DFT results

Ca3O8V2 in C2/m by HSE06 → lattice constant a 9.977 angstrom, unit cell dimension b 5.523 angstrom, unit-cell edge length c 6.791 angstrom, crystal density 3.401 g/cm3, mean distance to the closest neighbouring atom 1.834 angstrom, angle between the a and c axes of the conventional cell 114.0 deg [experiment: Ca3O8V2 (II, trigonal, R3c): density = 3.172 g/cm³]
YZnPS, Br substituting for S in a sheet, 1 in 8 by r2SCAN → lattice constant a 4.041 angstrom, out-of-plane distance between the outermost atoms 9.673 angstrom, average distance from the impurity site to the 3 nearest atoms 2.906 angstrom, per-atom area change ΔA/A_0 0.887 %
AuCa2Ge4Ir3 in P-4m2 by r2SCAN → lattice constant a 4.239 angstrom, unit-cell edge length c 10.29 angstrom
Pt3V in Pm-3m by PBEsol → lattice constant a 3.870 angstrom [experiment: a = 3.879 Å (diffraction)]
La2Ir4CoAs3 in P-4m2 by r2SCAN → lattice constant a 4.224 angstrom, unit-cell edge length c 10.24 angstrom
NOTi6 in R-3 by r2SCAN → lattice constant a 5.124 angstrom, unit-cell edge length c 14.44 angstrom
AlB2, (10-11)-oriented slab, roughly 10 angstroms thick by PBEsol → lattice constant a 3.000 angstrom, unit cell dimension b 8.346 angstrom, mean distance to the closest neighbouring atom 1.896 angstrom, out-of-plane distance between the outermost atoms 8.422 angstrom
Ag3RhZn4 in P4/mmm by r2SCAN → lattice constant a 3.066 angstrom, unit-cell edge length c 12.70 angstrom, crystal density 9.570 g/cm3, mean distance to the closest neighbouring atom 2.666 angstrom, smallest interatomic separation 2.578 angstrom